tantalum pentoxide (Ta2O5) (space group Pmmn), (0 1 0)-oriented surface, 13.0 Å thick film by DFT-PBEsol => electron affinity 4.66 eV; vs observed: Ta2O5 (phase not stated): electron affinity = 3.3 eV
PdSr2O3 (space group Immm), (0 1 0)-oriented surface, 7.9 Å thick film by DFT-PBEsol (remark: doubtful: the gap is so narrow that the bands may be crossed or inverted) => calculated band gap 0.05 eV
GeSi2 (space group I-4m2), neutral Ge_Si (next to 4 Si), 30 atoms per supercell by DFT-PBE => mean outward shift of the defect site's first shell of neighbours 0.045 Å, largest shift of a host atom 0.045 Å
Tc (space group Fm-3m) by MACE-MPA-0 (machine-learned potential) => volume 14.7 Å³/atom; vs observed: Tc (P63/mmc): volume = 14.30 Å³/atom (diffraction)
MgHf2O5 (space group Cmcm), (010) surface, 10.4 Å film by DFT-PBEsol (remark: doubtful: it includes the strain energy of another functional's geometry) => surface energy 1.77 J/m2
Ga3InS4 (space group P3m1), neutral V_S (site 4 of 4), 32 atoms per supercell by DFT-r2SCAN => calculated widest gap near the Fermi level 0.623 eV, calculated gap between filled and empty levels 0.623 eV
Al5PAs4 (space group R3m), (11-20)-oriented surface, 8.0 Å thick film by HSE03 => electron affinity 4.09 eV
Zn2MgO3 (space group P1), neutral V_Mg (site 1 of 2), 24 atoms per supercell by DFT-PBE => mean outward shift of the defect site's first shell of neighbours 0.212 Å, largest shift of a host atom 0.221 Å
NiIrGe2 (space group Pmn21), (1 0 0)-oriented surface, 5.4 Å thick film by DFT-PBE => mean distance to the nearest neighbour 2.408 Å, distance between the film's outermost nuclei 3.582 Å, shortest distance between two atoms 2.368 Å
Al4P3As (space group Cm) by DFT-PBEsol => static permittivity 10.8
Ge2Si3 (space group C2/m), (1 0 0)-oriented surface, 9.8 Å layer with hydrogen surface passivation by DFT-HSE06 => calculated band gap 1.65 eV
theta-Ga2Cu (space group P4/mmm), (0 0 1)-oriented surface, 11.5 Å thick film by DFT-PBEsol => work function 4.80 eV